First-principles data

Calculations on the (11-20) facet of ScAlN2 (P3m1) (6.7 Å thick layer) with DFT (PBE) yield a calculated bandgap of 2.19 eV. With DFT (PBE), we obtain for the (11-20) surface of AlWRu (P3m1) (4.2 Å film) a calculated bandgap of 0.00 eV. With DFT (LDA), we obtain for the (110) facet of GeNiSi (F-43m) (5.9 Å thick layer) a calculated bandgap of 0.00 eV. With LDA (VWN), we obtain for a 2D sheet of HfSnS2Se2 (P2/m) (2 layers thick) a calculated bandgap of 0.00 eV. With DFT (LDA), we obtain for C11b CuZr2 a calculated bandgap of 0.00 eV. Experimentally, it has a band gap of 0 eV (a metal, no gap). Calculations on NaAuO2 (C2/m) with DFT (LDA) yield a calculated bandgap of 0.92 eV. Calculations on Hf2Sn2Se3S5 (Cm) with HSE03 (remark: doubtful: the step to a band edge, which was taken from another method's bands, may not hold here) yield a calculated bandgap of 0.00 eV. With DFT (PBE), we obtain for the (11-20) facet of AlB2P3 (P3m1) (3.4 Å thick layer) a calculated bandgap of 1.52 eV. With GW (G0W0@PBE), we obtain for Ca4SbAsSe (P3m1) a calculated bandgap of 1.82 eV. Calculations on Lu2O3 (R-3c) with DFT (PBE) yield a calculated bandgap of 4.20 eV. When Lu2O3 (Ia-3) is measured, the band gap is 5.5 eV. Calculations on the (001) facet of Ba2CuO3 (Immm) (6.5 Å thick layer) with PBEsol+U yield a calculated bandgap of 0.00 eV. With HSE03, we obtain for the (110) facet of AlN (F-43m) (4.7 Å thick layer) a calculated bandgap of 2.51 eV. Experimentally, bulk AlN (zincblende, F-43m) has a band gap of 5.34 eV. With DFT (PBE), we obtain for the (100) surface of D022 NbAl3 (I4/mmm) (7.6 Å film) a calculated bandgap of 0.00 eV. When bulk NbAl3 (phase not stated) is measured, the band gap is 0 eV (metallic, no gap). Calculations on the (010) surface of ZrTa2C3 (Immm) (4.6 Å film) with DFT (r2SCAN) yield a calculated bandgap of 0.00 eV. With DFT (r2SCAN), we obtain for the (010) facet of ZrS2 (P21/c) (12.7 Å thick layer) a calculated bandgap of 1.05 eV. In the lab, bulk ZrS2 (1T, P-3m1) shows a band gap of 1.68 eV. Calculations on HfSnGe2Si4O16 (C2) with hybrid DFT (HSE06) yield a calculated bandgap of 5.56 eV. With DFT (r2SCAN), we obtain for Ti6InSn (P-6m2) a calculated bandgap of 0.00 eV. With r2SCAN+D3(BJ), we obtain for a 2D sheet of HfSSe (P21/m) (2 layers thick) a calculated bandgap of 1.14 eV. With hybrid DFT (HSE06), we obtain for K2HfF6 (C2/c) a calculated bandgap of 8.65 eV. With HSEsol, we obtain for Pd2TeSeS2 (Pc) (remark: doubtful: the k-points may have missed a band edge, or a crossing of bands) a calculated bandgap of 0.63 eV. Calculations on the (11-20) facet of Al2PAs (P3m1) (7.9 Å thick layer) with hybrid DFT (HSE06) yield a calculated bandgap of 2.45 eV. Calculations on the (11-20) surface of Nb2CP (P63/mmc) (8.2 Å film) with DFT (r2SCAN) yield a calculated bandgap of 0.00 eV. With hybrid DFT (HSE06), we obtain for rhombohedral CrBr3 a calculated bandgap of 2.89 eV. Experiment gives it an optical gap of 1.48 eV (1.6 K, photoluminescence). With HSE06@PBE, we obtain for HfO2 (P42/nmc) a calculated bandgap of 6.55 eV. Measurements on HfO2 (monoclinic, P21/c) find a band gap of 5.7 eV. With PBE0@PBE, we obtain for monoclinic InSe a calculated bandgap of 1.65 eV. Measurements on InSe (γ (InSe-I)) find a band gap of 1.27 eV (298 K). Calculations on Bi2Sb2Se3Te3 (Cm) with DFT (PBE) yield a calculated bandgap of 0.00 eV. Calculations on InAl3O6 (R3) with PBE+D3(BJ) yield a calculated bandgap of 3.51 eV. With HSE06@PBE, we obtain for the (010) surface of demicheleite-(I) (BiSI) (Pnma) (8.3 Å film) a calculated bandgap of 2.77 eV. Experimentally, bulk BiSI (Pnma) has a band gap of 1.5 eV (powder, room-temperature diffuse reflectance). Calculations on fcc Ac with DFT (LDA) yield a calculated bandgap of 0.00 eV. With DFT (r2SCAN), we obtain for the (11-20) surface of GaSe (P63/mmc) (13.4 Å film) a calculated bandgap of 0.00 eV. When bulk GaSe (phase not stated) is measured, the band gap is 2.0 eV. With hybrid DFT (HSE06), we obtain for Al3GaPBi2Sb (Cm) a calculated bandgap of 0.98 eV. With r2SCAN+rVV10, we obtain for a 2D sheet of CdCl2-type CoCl2 (R-3m) (2 layers thick) a calculated bandgap of 1.52 eV. Measurements on CoCl2 (R-3m) find a band gap of 3.9 eV (film, 1 layer, scanning tunnelling spectroscopy at low temperature).